Simulation summary

cubic SnRbBr3 (Pm-3m), -0.5% biaxial strain parallel to (111) by GGA-PBE => volume 41 Å³/atom
orthorhombic AlLaO3 (Imma), 1.5 GPa by GGA-PBEsol => volume 11 Å³/atom [experimental value: AlLaO3 (Pm-3m) at ambient pressure: volume 11.11 Å³/atom (diffraction)]
cubic Sn3Sb2 (Pn-3m) by GGA-PBEsol => volume 35 Å³/atom
tetragonal Cd3STe2 (I4/mmm) by MACE-MPA-0 (machine-learned potential) => volume 27 Å³/atom
TaNbC (P3m1), -1.2% uniaxial strain along [1-100] by GGA-PBE => volume 14 Å³/atom
BaSrHfZrO6 (F-43m), -1% biaxial strain in the (001) plane by r2SCAN meta-GGA => volume 14 Å³/atom
delta-WN by GGA-PBE => volume 10 Å³/atom [experimental value: volume 10.23 Å³/atom (diffraction)]
cubic Co (Fm-3m) by GGA-PBEsol => volume 10 Å³/atom [experimental value: volume 11.13 Å³/atom (diffraction)]
orthorhombic SnSi3O8 (Cmmm), Cmmm-type ordering by SevenNet-0 (machine-learned potential) => volume 9 Å³/atom
trigonal Hg2SSe (P3m1) by GGA-PBEsol => volume 27 Å³/atom
Sn7Si (P3m1), -0.75% biaxial strain in the (0001) plane by SevenNet-0 (machine-learned potential) => volume 34 Å³/atom
SnCO4 (Cc), +2% biaxial strain in the (001) plane by PET-MAD-S 1.6+D3(BJ) (machine-learned potential) => volume 12 Å³/atom
rhombohedral InBP2 (R3m) by PET-MAD-S 1.6 (machine-learned potential) => volume 18 Å³/atom
Ba2CuS3 (P-6) by SevenNet-l3i5 (machine-learned potential) => volume 36 Å³/atom
WVO4 (Cmmm) by SevenNet-0 (machine-learned potential) (remark: doubtful: it relaxed to a cell whose proportions differ from the given one's by over 8%) => volume 11 Å³/atom
monoclinic AlB2N3 (Cm) by r2SCAN+rVV10 => volume 9 Å³/atom
hexagonal La2O3 (P-3m1) by GGA-PBEsol => volume 16 Å³/atom [experimental value: La2O3 (Ia-3): volume 18.62 Å³/atom (diffraction)]
tetragonal Al9CuAg2 (P4/mmm), +2.4% biaxial strain parallel to (001) by PET-OMat-S (machine-learned potential) => volume 17 Å³/atom
monoclinic NiPdSi2 (P2_1/m) by GGA-PBE => volume 14 Å³/atom
trigonal Co8TiNb2Ta (P3m1), uniaxial strain ε = +0.5% along [0001] by GGA-PBE => volume 13 Å³/atom
cinnabar (HgS) (P3_221) by PBEsol+D3(BJ) => volume 20 Å³/atom [experimental value: volume 23.55 Å³/atom (diffraction)]
Al, uniaxial strain ε = +2% along [111] by EAM (force field) => volume 17 Å³/atom [experimental value: unstrained Al (Fm-3m): volume 16.41 Å³/atom (diffraction)]
tetragonal Pd3Co (P4/mmm), 8 GPa by GGA-PBEsol => volume 13 Å³/atom
cubic PbCsBr3 by r2SCAN meta-GGA => volume 42 Å³/atom [experimental value: volume 40.45 Å³/atom (diffraction)]
rhombohedral TaLiO3 (R-3c) by SevenNet-l3i5 (machine-learned potential) => volume 11 Å³/atom [experimental value: TaLiO3 (R3c): volume 10.56 Å³/atom (diffraction)]
monoclinic ZrHf3N4 (C2/m), uniaxial strain ε = -1.5% along [010] by GGA-PBEsol => volume 11 Å³/atom
trigonal Zn2CaSb2 (P-3m1) by DFT-LDA => volume 24 Å³/atom [experimental value: volume 25.50 Å³/atom (diffraction)]
Fe4PtNi5 (P2/m) by SevenNet-0 (machine-learned potential) => volume 12 Å³/atom
sphalerite (ZnS) by GGA-PBE => volume 20 Å³/atom [experimental value: volume 19.84 Å³/atom (diffraction)]
rhombohedral MgB2ZrO6 (R-3) by GGA-PBE => volume 10 Å³/atom
orthorhombic GaScYN3 (Imm2) by r2SCAN meta-GGA => volume 12 Å³/atom
orthorhombic MoW2Si6 (C222), -1.2% biaxial strain parallel to (100) by GGA-PBEsol => volume 13 Å³/atom